Formula	Space group	System	Method	Remark	Result	experimental value
VNi3Se4	P-42m	+2% biaxial strain in the (001) plane	MS0	-	density of states within about 0.2 eV of the Fermi energy 1.012 states/eV per atom	-
trigonal Zr3Pt2NiGe3	P3m1	biaxially strained by +1% in the (11-20) plane	PBEsol	-	theoretical VBM–CBM gap 0.8 eV	-
monoclinic Ta5Al	C2/m	3 GPa	AM05	-	theoretical VBM–CBM gap 0.0 eV	-
orthorhombic silicon monosulfide (SiS)	Cmc21	uniaxial [100] strain of +2.25%	LDA	-	strain energy per atom 5.220 meV/atom; uniaxial normal stress (compression negative) 3.551 GPa	-
hexagonal SrNbO3	P63mc	15 GPa	HSEsol	doubtful	theoretical direct band gap 1.610 eV	-
tetragonal Ru5Au	P4/mmm	constrained to the Pt5Au lattice	r2SCAN	-	average nearest-neighbor distance ⟨dNN⟩ 2.686 Å; average distance from the Ru site to its 12 nearest neighbors 2.782 Å	-
Mg2NiO3	Immm	-	rigid-ion Morse (force field)	-	VRH shear modulus G 105.6 GPa; isotropic Young's modulus in the Voigt–Reuss–Hill (VRH) scheme 264.0 GPa; Poisson's ratio (Voigt–Reuss–Hill average) 0.250; longitudinal sound speed in the polycrystalline material 8.331 km/s; transverse elastic wave velocity in the polycrystal 4.809 km/s; Debye characteristic temperature from elastic data 752.7 K	-
stannite-type Cu2HgGeS4	-	-	HSE06	-	cell volume per atom 20 Å³/atom	volume = 19.84 Å³/atom (diffraction)